Simulation summary

| compound | space group | case | functional | remark | result | expt. |
|---|---|---|---|---|---|---|
| BaScAgS2Se | Cmcm | at 1 GPa | r2SCAN meta-GGA | without LO-TO splitting | highest-frequency Γ mode without LO–TO splitting 309 cm-1 | - |
| FeNi2ZnN | P4/mmm | - | HSE06 hybrid DFT | doubtful: the cells may be in different spin or electronic states, so their differences needn't come from the stated change; without LO-TO splitting | highest-frequency Γ mode without LO–TO splitting 654 cm-1 | - |
| monoclinic ZnPbSn2S2Se2 | P2/m | - | r2SCAN-L | - | formation enthalpy -0.44 eV per atom | - |
| tetragonal AuInSn2 | P4mm | - | r2SCAN meta-GGA | doubtful | mean Fermi velocity ⟨v_F⟩ 9.000 10⁵ m/s | - |
| monoclinic Ti2S3 | C2/m | on the lattice of Sc2S3 | HSE06 hybrid DFT | - | magnetization M 0.40 μ_B/atom | - |
| monoclinic PbO2 | C2/m | +2% uniaxial strain along [010] | PET-OMat-S (machine-learned potential) | without LO-TO splitting | highest-frequency Γ mode without LO–TO splitting 571 cm-1 | unstrained PbO2 (P42/mnm): highest zone-centre phonon 653 cm⁻¹ (Raman) |
| ScAuS2 | R3m | - | EV93 | - | ⟨ε_∞⟩ 10.07; static refractive index n(0) averaged over directions 3.173 | - |
| tetragonal In2Sn2BiSb | P-4m2 | - | HSE06 hybrid DFT | - | mean atomic volume 33.1 Å³ per atom | - |
| tetragonal ordered CdGe0.5Si0.5P2 | I-4 | on the lattice of Cd2GeSiAs4 | DFT-LDA | - | computed E_g (direct) 0.433 eV | - |
| tetragonal LaCuZnGa2 | I-4m2 | - | MACE-MPA-0 (machine-learned potential) | - | mean atomic volume 19.4 Å³ per atom | - |
| BaSr7Si16 | Pm | - | r2SCAN meta-GGA | - | density 3.141 g/cc; ⟨d_NN⟩ 2.686 Å; lattice constant a 8.681 Å; b 6.517 Å; unit cell dimension c 11.21 Å; conventional-cell β 90.10 ° | - |
| YInAl2N4 | I-4 | +1.5% biaxial strain in the (001) plane | PBEsol on HSE06 bands+SOC | - | spherically averaged electron mobility μ_n (300 K) 471.6 cm²/Vs; average electron mobility in the strained plane at 300 K 513.9 cm²/Vs; electron mobility perpendicular to the strained plane at 300 K 386.9 cm²/Vs; directionally averaged hole mobility at 300 K 10.80 cm²/Vs; mean mobility of holes parallel to the strained plane at 300 K 11.67 cm²/Vs; component of the hole mobility tensor normal to the strained plane at 300 K 9.074 cm²/Vs | - |
| monoclinic BiSbSTe2 | Cm | -1% uniaxial strain along [010] | rVV10 | - | ΔE vs. the undeformed cell 0.548 meV per atom; uniaxial stress (+ tensile, − compressive) -0.552 GPa | - |
| rhombohedral ordered Ga0.4Al0.6P0.6Sb0.4 | R3m | - | PET-OMAD-S (machine-learned potential) | without LO-TO splitting | highest-frequency Γ mode without LO–TO splitting 429 cm-1 | - |
| orthorhombic ordered Mg0.875Hg0.125O | Pmmm | - | PBEsol+D3(BJ) | - | computed electronic band gap 1.45 eV | - |
| tetragonal Ga2AlN3 | I-4m2 | -0.75% biaxial strain in the (110) plane | DFT (PBEsol) | - | ΔE vs. the undeformed cell 1.190 meV per atom; mean biaxial stress (tension positive) -2.010 GPa | - |